{"compound": "CsMgCl3", "space_group": "R-3m", "measured": "CsMgCl3 (P63/mmc): band gap = 8.5 eV", "method": "DFT-LDA", "calculated minimum vertical band gap [eV]": 4.888}
{"compound": "CdI2-type SnSe2", "measured": "smallest direct gap = 1.62 eV (CdI2 type, single crystal, 300 K, forbidden direct transitions, optical absorption edge)", "method": "PBE0@PBE", "calculated minimum vertical band gap [eV]": 2.070}